DFT results

According to PBE, NdMgAg2 (space group Fm-3m) has a mean atomic volume of 22.9 Å³/atom.
At the PBE level, monoclinic TaNa4O4Cl (space group No. 15) shows a mean atomic volume of 15.6 Å³/atom.
At the r²SCAN level, monoclinic ordered Hg0.25Cd0.75Bi (space group No. 4) shows a mean atomic volume of 32.2 Å³/atom.
At the r2SCAN+U level, rhombohedral RuFeMg2O6 (space group No. 146) shows a mean atomic volume of 10.4 Å³/atom.
At the PBEsol level, trigonal CdLuRbF6 (space group No. 147) shows a mean atomic volume of 14.3 Å³/atom.
At the r²SCAN level, hexagonal AuAgLa (space group No. 189) shows a mean atomic volume of 24.2 Å³/atom.
At the r2SCAN+U level, orthorhombic FeMoO5P (space group No. 62) shows a mean atomic volume of 12.0 Å³/atom.
According to PBE, orthorhombic Tl7Cs2I9 (space group No. 42) has a mean atomic volume of 74.3 Å³/atom.
At the r2SCAN+rVV10 level, monoclinic TaCo2RbS4 (space group No. 8) shows a mean atomic volume of 27.1 Å³/atom.
At the r2SCAN+rVV10 level, CsTlSn2Se6 (space group P1) shows a mean atomic volume of 32.2 Å³/atom.
At the r2SCAN+U level, monoclinic V2Sc3F15 (space group No. 6) shows a mean atomic volume of 16.2 Å³/atom.
According to HSE06, β-Ga2O3 (space group C2/m) has a mean atomic volume of 10.5 Å³/atom. As measured, it has a volume of 10.44 Å³/atom (273 K, diffraction).
According to r²SCAN, Tl3VO4 (space group Imm2) has a mean atomic volume of 19.7 Å³/atom.
According to r2SCAN+rVV10, RbRuO3 (space group Pm-3m) has a mean atomic volume of 12.1 Å³/atom.
At the r²SCAN level, monoclinic CrYOTe2 (space group No. 12) shows a mean atomic volume of 21.6 Å³/atom.
At the r²SCAN level, orthorhombic PbCs2O3 (space group No. 63) shows a mean atomic volume of 22.6 Å³/atom.